Simulation summary

GeSi$_{3}$C$_{3}$Sn (P3m1, #156), at p = 4.5 GPa / GFN1-xTB (tight binding) / volume per atom 14 Å³/atom
PdAu (R-3m) / PBEsol / volume per atom 16 Å³/atom
Ni$_{2}$InSn (Fm$\bar{3}$m, #225) / PBEsol / volume per atom 15 Å³/atom
RuIrSi4 (P4/mmm), +2% biaxial strain in the (110) plane / PET-OMat-S (machine-learned potential) (remark: doubtful: it relaxed to a cell whose proportions differ from the given one's by over 8%) / volume per atom 16 Å³/atom
ordered H$_{2}$Mg$_{0.5}$Cd$_{0.5}$O$_{2}$ (C2/m, #12) / SevenNet-l3i5+D3(BJ) (machine-learned potential) / volume per atom 9 Å³/atom
Ti$_{2}$PtPdSi$_{2}$ (Pmn2$_{1}$, #31), +2.4% strain applied along the [001] axis / PBE / volume per atom 15 Å³/atom
Ni2Cu (I4/mmm), -1% biaxial strain in the (001) plane / PBEsol / volume per atom 11 Å³/atom
MgCu$_{2}$O$_{3}$ (Imm2, #44) / SevenNet-0 (machine-learned potential) / volume per atom 12 Å³/atom; vs experiment: MgCu2O3 (Pmmn): volume 9.94 Å³/atom (diffraction)
InBSb$_{2}$ (P3m1, #156) / revPBE / volume per atom 27 Å³/atom
CrSi2 (P6422) / r2SCAN+rVV10 / volume per atom 12 Å³/atom; vs experiment: volume 12.02 Å³/atom (diffraction)
Sr2AlTaO6 (C2/m), -1.5% uniaxial strain along [010] / PBE (remark: doubtful) / volume per atom 12 Å³/atom
NbTiS4 (P-6m2) / PBE+D3(BJ) / volume per atom 18 Å³/atom
Ca$_{5}$OS$_{4}$ (I4/mmm, #139) / PBEsol / volume per atom 21 Å³/atom
ordered CoNiGe$_{0.5}$Si$_{1.5}$ (Pm, #6) / RPBE / volume per atom 13 Å³/atom
ordered Sc$_{0.5}$Al$_{0.5}$N (R$\bar{3}$m, #166) / r²SCAN / volume per atom 10 Å³/atom
ordered Sc$_{0.25}$Al$_{0.75}$N (Pm$\bar{3}$m, #221) / PET-MAD-S 1.6 (machine-learned potential) / volume per atom 9 Å³/atom